First-principles data

compound  symmetry  case  theory  vacuum work function [eV]  expt.
Ti  Fmmm  (010) surface, ending in Ti over Ti  r²SCAN  4.01  Ti (P63/mmc): work function 4.16 eV (thermionic)
GaCr4S8  F-43m  (111) surface, ending in Ga over 4 S  r²SCAN  6.26  -
V5Ge3(0001)  P6_3/mcm, No. 193  2 V termination above V3Ge3  r²SCAN  3.44  -
YNiB4(110)  I4/mmm, No. 139  half a layer of B termination above Ni  r²SCAN  4.84  -
LaAuGe  P63mc  (0001) surface, ending in Au over Ge  r²SCAN  5.15  -
Ba13Bi11O36  P-1  (-121) surface, ending in 4 O over 2 O  r²SCAN  4.68  -
Ti6O(10-10)  P-31c, No. 163  Ti4O termination above 4 Ti  r²SCAN  3.19  -
Sc8Ru2Ga  Imm2  (011) surface, ending in Sc over Ga  r²SCAN  3.66  -
HfAu  P4/nmm  (101) surface, ending in half a plane of Hf over Au  r²SCAN  3.89  -
Y4RhPt3(010)  Pmm2, No. 25  Y2RhPt termination above Y2Pt2  r²SCAN  3.49  -
B2 TaRu(111)  -  Ta termination above Ru  r²SCAN  3.00  -
CaAu2Si2(101)  I4/mmm, No. 139  Au termination above Si  r²SCAN  4.93  -
NbBe12(101)  I4/mmm, No. 139  half a layer of Be termination above Be and 4 Be  r²SCAN  4.76  -
Pt3Ge(110)  I4/mcm, No. 140  Pt termination above 2 Pt  r²SCAN  5.46  -
half-Heusler MgPdSb  F-43m  (110) surface, ending in MgPdSb over MgPdSb  r²SCAN  4.45  -
Y2Pt2In(201)  P4/mbm, No. 127  Pt termination above Y  r²SCAN  3.59  -
LaNiGa(001)  P2_1/c, No. 14  Ni termination above LaGa  r²SCAN  3.56  -
AgCuHgSnTe4(112)  I-4, No. 82  Te termination above 3 Te  r²SCAN+rVV10  5.70  -
La2AgSn2(001)  C2/m, No. 12  La termination above Sn  r²SCAN  3.09  -
Mn2Co21B6(111)  Fm-3m, No. 225  Mn termination above 3 B  r²SCAN  5.06  -
HfCr2(111)  Fd-3m, No. 227  half a layer of Cr termination above Hf  r²SCAN  3.31  -
B2 YbTl(110)  -  YbTl termination above YbTl  r²SCAN  3.56  -
zinc-blende cobalt mononitride(110)  -  CoN termination above CoN  r²SCAN  5.07  -
Sc3RuRh2Ge3  Amm2  (010) surface, ending in Sc over Ge  r²SCAN  3.86  -
1T-tantalum diselenide(0001)  -  Se termination above Ta  r²SCAN+rVV10  4.83  TaSe2 (P63/mmc): work function 5.5 eV (film, 4 layers, in-situ ultraviolet photoemission)
CaZn2In(100)  Pmma, No. 51  Zn termination above CaZnIn  r²SCAN  3.95  -
Nb2Te3(201)  C2/m, No. 12  half a layer of Te termination above Nb  r²SCAN+rVV10  4.89  -
Ca2Pd2Sb  C2/c  (001) surface, ending in Sb over Ca  r²SCAN  4.10  -
hollandite-type AgMn4O8(100)  -  half a layer of Ag termination above O  r²SCAN  5.11  -
Mn2Fe(110)  C2/c, No. 15  Mn termination above Mn and Fe  r²SCAN  3.66  -
holmium monosulfide(111)  Fm-3m, No. 225  S termination above Ho  r²SCAN  5.18  -
Ca3Au2Ga4  C2/m  (100) surface, ending in Au over Ga  r²SCAN  3.96  -